Formula; Symmetry; System; Method; Remark; Result; experiment
cubic cesium silver indium bromide; -; -; HSE; -; calculated E_g^dir 1.344 eV; optical gap 2.36 eV (powder, diffuse reflectance)
ordered GeS₀.₅Se₀.₅; -; free-standing 2D crystal, isotropic in-plane strain of +0.5%; GGA-PBEsol; without LO-TO splitting; top zone-centre optical mode 313 cm-1; -
AlSb (aluminum antimonide); -; (111) in-plane biaxial strain of +3%; RPBE; -; calculated E_gap 0.65 eV; unstrained AlSb (F-43m): band gap 1.58 eV (indirect)
ordered PtSi₀.₂₅Ge₀.₇₅; Pm; +3% equibiaxial strain in (001), other strain components zero; PET-MAD-S 1.6 (machine-learned potential); -; "E_strain 27.47 meV per atom; mean in-plane stress (negative in compression) 8.390 GPa"; -